Q: What does DFT-LDA give for chromium selenide bromide in Pmmn?
A: The atomic volume is 22 Å³/atom.

Q: What does GGA-PBEsol give for Ti4Ni5Ag3Al4 in P-43m?
A: The atomic volume is 14 Å³/atom.

Q: What does PET-OMAD-S (machine-learned potential) give for La4RuAu in C2/c?
A: The atomic volume is 28 Å³/atom.

Q: What does r²SCAN give for TiCuAl2 in P4/mmm?
A: The atomic volume is 14 Å³/atom.

Task: estimate the GGA-PBEsol result for InAlSe3 in Cc.
Answer: atomic volume 27 Å³/atom

Task: estimate the MACE-MPA-0 (machine-learned potential) result for IrCu3 in R-3m.
Answer: atomic volume 13 Å³/atom

Task: estimate the SevenNet-0 (machine-learned potential) result for Ti6Ni2N in C2/m.
Answer: atomic volume 14 Å³/atom

Q: What does SevenNet-l3i5 (machine-learned potential) give for CoNi in P-6m2?
A: The atomic volume is 11 Å³/atom.

Task: estimate the r²SCAN result for HfZr2Ga2 in P4/mbm.
Answer: atomic volume 20 Å³/atom

Task: estimate the GGA-PBEsol result for CaMg2Cu2 in I4/mmm.
Answer: atomic volume 20 Å³/atom

Task: estimate the rev-vdW-DF2 result for As9SeS5 in Cm.
Answer: atomic volume 21 Å³/atom

Task: estimate the r²SCAN result for Ti7FeCo5 in Cm (remark: doubtful).
Answer: atomic volume 13 Å³/atom

Task: estimate the r²SCAN result for Mg5La4Y in P4/mmm.
Answer: atomic volume 31 Å³/atom

Task: estimate the r2SCAN+rVV10 result for Co2Cu2Ni in C2/m.
Answer: atomic volume 11 Å³/atom

Q: What does r²SCAN give for W3Mo3Al2 in R32?
A: The atomic volume is 15 Å³/atom.

Q: What does GGA-PBEsol give for CaRh2GaGe in I4mm?
A: The atomic volume is 18 Å³/atom.

Q: What does rVV10 give for TiMoSe4 in C2/m?
A: The atomic volume is 22 Å³/atom.

Task: estimate the SevenNet-0 (machine-learned potential) result for Ni2MnFe in C2.
Answer: atomic volume 11 Å³/atom

Q: What does GGA-PBEsol give for Sr2PdCuAs2 in Amm2?
A: The atomic volume is 23 Å³/atom.

Q: What does GGA-PBEsol give for Ag2Au7Cu in Pm?
A: The atomic volume is 16 Å³/atom.

Task: estimate the GGA-PBEsol result for barium chromate in I41/amd.
Answer: atomic volume 17 Å³/atom
In experiments on BaCrO4 (Pnma), the volume is 15.38 Å³/atom (diffraction).

Task: estimate the PET-OMat-S (machine-learned potential) result for Cs2Te3 in Cmc21.
Answer: atomic volume 48 Å³/atom

Task: estimate the GGA-PBEsol result for Ba4MgIn in P4/mmm.
Answer: atomic volume 45 Å³/atom

Q: What does PET-OMat-S (machine-learned potential) give for NiCu3 in R-3m?
A: The atomic volume is 11 Å³/atom.

Task: estimate the rVV10 result for niobium diselenide in Cm.
Answer: atomic volume 23 Å³/atom
As measured, NbSe2 (P-6m2) has a volume of 21.56 Å³/atom (diffraction).

Q: What does SevenNet-0 (machine-learned potential) give for VFe5C2 in P21?
A: The atomic volume is 10 Å³/atom.

Q: What does GGA-PBEsol give for V3Cr2Al in P4/mmm?
A: The atomic volume is 13 Å³/atom.

Task: estimate the HSE result for In2Al6As6BiSb in Cm.
Answer: atomic volume 26 Å³/atom

Task: estimate the PET-OMat-S (machine-learned potential) result for ZnCuCr4Se8 in F-43m.
Answer: atomic volume 21 Å³/atom

Q: What does MACE-MPA-0 (machine-learned potential) give for HfVO4 in P2/c?
A: The atomic volume is 11 Å³/atom.

Q: What does HSE06+D3 give for Bi2SeS3 in Cm?
A: The atomic volume is 25 Å³/atom.

Task: estimate the GGA-PBEsol result for SrCa3Pd4P4 in Pmm2.
Answer: atomic volume 20 Å³/atom